Ba2CaC6O6N6 (R-3): calculated and measured properties

### Volume
| source | value | notes |
|---|---|---|
| r²SCAN | 12.36 Å³/atom | calculated |
| HSE06+D3 | 12.05 Å³/atom | calculated |
| expt. | 12.32 Å³/atom | 153 K, diffraction |